DFT results

Os5AlSi4 (P4/mmm, tetragonal) by DFT-r2SCAN -> modulus of rigidity 120 GPa, tensile modulus 317 GPa
Pt2Sc2O7 (Fd-3m, cubic) by r2SCAN, at 300 K with vibrations -> vibrationally corrected r²SCAN volume at 300 K 11.01 Å³ per atom
Mn2Fe3 (C2/c), (20-1) surface by DFT-r2SCAN -> work function φ 4.5 eV
Ag2SnSeS2 (Cmc21) by derived from the RPA on the volume (on r2SCAN's orbitals) -> density (RPA) 5.21 g/cc
TiW7 (312) surface (P4/mmm, tetragonal) by DFT-r2SCAN -> work function φ 4.2 eV
Fe2Co3Al (131) surface (Cmmm, orthorhombic) by DFT-r2SCAN -> work function φ 4.8 eV
Ruddlesden-Popper Sr2TiO4 by r2SCAN+rVV10 -> formation energy from the elements -3.4 eV atom⁻¹; vs experimental value: formation enthalpy -2288 kJ/mol (298 K, Kubaschewski's thermochemical tables)
B20 RuGe (P213, cubic) by G0W0 from r2SCAN -> calculated minimum direct gap minus fundamental gap from G0W0, excluding exciton binding 0.12 eV
HfVO4 (C2/m, monoclinic) by DFT-HSE06 -> formation energy from the elements -3.1 eV atom⁻¹
HgCo2S4 (Fd-3m, cubic), compare: mixture by RPBE against the same mixture relaxed again -> RPBE formation energy with respect to the mixture of competing phases 38 meV/atom
stannite Cu2ZnSiTe4 (I-42m) by AFQMC on cohesion (with the RPA's size correction) -> auxiliary-field QMC cohesive energy E_coh 3.111 eV atom⁻¹, fraction of the cohesive energy due to electron correlation 54 %
rocksalt MnO by PBEsol+DMFT at 600 K, paramagnetic -> largest single-axis instantaneous local moment from dynamical mean-field theory 4.86 μ_B, maximum persistent local magnetic moment along one axis in the paramagnetic state (DMFT) 4.84 μ_B, Eg (DMFT, paramagnetic) 2.95 eV; vs experimental value: band gap 3.6 eV
SbAsSe3 (Pnma, orthorhombic), light: sun, lifetime: 1, gap: HSE06, bands: semilocal by a photovoltaic cell's simulation (drift-diffusion, with HSE06's gap and AMSET on r2SCAN's bands) -> PCE under solar illumination 6.73 %, PV cell open circuit voltage under solar irradiation 0.31 V, Isc per watt of incident sunlight 355 mA/W, fill factor (FF) under sunlight 61 %
C40 TaSi2 (P6422) by DFT-r2SCAN -> −ΔE_rxn for N2 uptake 4.16 eV per molecule, gravimetric N2 uptake in the first step 11 %
CsCuCoF6 (C2/c, monoclinic) by DFT-r2SCAN -> maximum atomic magnetic moment μ_max 2.96 μ_B, magnetisation μ0M 0.00 T, min(E_non-FM) − EFM -56 meV per magnetic atom
Li2CaI4 (Cmmm, orthorhombic) by DFT-HSE06 -> calculated direct band gap 4.83 eV
ilmenite-type CuVO3 (0001) surface (R-3, rhombohedral) by DFT-r2SCAN -> ionization potential (IP) 4.8 eV
hexagonal Mn3Sn (P63/mmc) by DFT-r2SCAN -> theoretical density 7.13 g/cc, energy above the lowest-energy combination of other phases 17 meV/atom, cohesive energy of the solid 3.28 eV atom⁻¹, density of states at the Fermi energy 0.73 per eV per atom
ordered Sn0.25Ge0.75Te (R3m, rhombohedral) by DFT-HSE06 -> calculated Eg 0.2 eV
tetragonal BiFeO3 by r2SCAN+U -> maximum atomic magnetic moment μ_max 3.73 μ_B, magnetisation μ0M 0.00 T, min(E_non-FM) − EFM -139 meV per magnetic atom; vs experimental value: BiFeO3 (rhombohedral R3c): saturation magnetisation 0.0149 T (film, 298 K, weak ferromagnetism, maximum field 30 kOe, substrate contribution subtracted, magnetic hysteresis loop); BiFeO3 (rhombohedrally distorted perovskite, R3c): ordered moment 4.11 μB (single crystal, for Fe)
Ti3NbC2 (R-3m, rhombohedral) by DFT-r2SCAN -> bulk modulus K 159 GPa
Hf3ZnO (150) surface (Cmcm, orthorhombic) by DFT-r2SCAN -> work function φ 3.7 eV
Na4GeO4 (P-1, triclinic) by the RPA on the volume (on PBEsol's orbitals) -> equilibrium volume V0 within the random phase approximation (RPA) 13.57 Å³ per atom
SrV3O9 (C2221) by r2SCAN+U -> formation energy from the elements -2.4 eV atom⁻¹